Computed values

trigonal PbCdZn2Se4 [P3m1, no. 156] was studied in SCAN, where its heat of formation equals -0.60 eV atom⁻¹.
cubic USn3 [Pm-3m, no. 221] was studied in PBEsol+SOC (remark: not the ground state; doubtful), where its magnetic moment per atom equals 0.22 Bohr magnetons per atom.
orthorhombic La4Y4SnGe3O2 [Amm2, no. 38] was studied in DFT (PBEsol), where its cell volume per atom equals 24.2 Å³/atom.
Within MACE-MPA-0 (machine-learned potential), orthorhombic Mn2Fe5Pd [Imm2, no. 44] (remark: not the ground state) is found to have a heat of formation of 0.11 eV atom⁻¹.
Within DFT (r2SCAN), monoclinic CuHg2InS4 [Cm, no. 8] (-2.4% (100) biaxial strain) is found to have a calculated Eg of 0.00 eV.
Within SevenNet-0 (machine-learned potential), tetragonal PbZnSbF [P4/nmm, no. 129] is found to have a cell volume per atom of 22.0 Å³/atom.
Within LDA (VWN), tetragonal Fe5Ge [P4/mmm, no. 123] is found to have a magnetic moment per atom of 1.87 Bohr magnetons per atom.
Within HSE06+D3, monoclinic C6H3Cl3 [C2/c, no. 15] (P = 3 GPa) is found to have a calculated Eg of 4.31 eV.
Within DFT (r2SCAN), tetragonal Li3UO4 [I4/mmm, no. 139] is found to have a heat of formation of -2.90 eV atom⁻¹.
Within hybrid DFT (HSE06), hexagonal Dy2O3 is found to have a largest local magnetic moment (spin contribution) of 4.913 Bohr magnetons.
tetragonal RbKCdO2 [I4mm, no. 107] (-3% (001) biaxial strain) was studied in r²SCANh, where its strong-absorption onset (α = 10 μm⁻¹) equals 3.870 eV, its R(589 nm) equals 9.546 %, its index of refraction at 589 nm equals 1.894, its k at 589 nm equals 0.000, its index of refraction at 193 nm equals 1.675 and its k at 193 nm equals 1.308.
ZrMn2Zn3 [P4/mmm] was studied in TM (remark: not the ground state), where its density of states N(E) averaged over approximately EF ± 0.2 eV equals 0.577 states/eV per atom, its DOS spin polarization near EF equals -0.80 % and its largest local magnetic moment (spin contribution) equals 3.218 Bohr magnetons.
triclinic ScGaNb2O8 [P-1, no. 2] (+1.5% (010) biaxial strain) was studied in DFT (PBEsol) (remark: doubtful), where its hole eff. mass (directional harmonic avg.) equals 2.210 m_e.
BiGaO2S [P4mm] was studied in DFT (r2SCAN), where its calculated minimum direct band gap equals 2.728 eV.
Within DFT (LDA), tetragonal TaS2 [P42/mnm, no. 136] is found to have a cell volume per atom of 19.1 Å³/atom. In the lab, TaS2 (Fmm2) shows a volume of 35.06 Å³/atom (diffraction).
Within hybrid DFT (HSE06), wolframite-type NiWO4 (remark: not the ground state) is found to have a largest local magnetic moment (spin contribution) of 1.731 Bohr magnetons. Experiment gives NiWO4 (P2/c) an ordered moment of 2.25 μB (for Ni, by neutron diffraction, on a single crystal).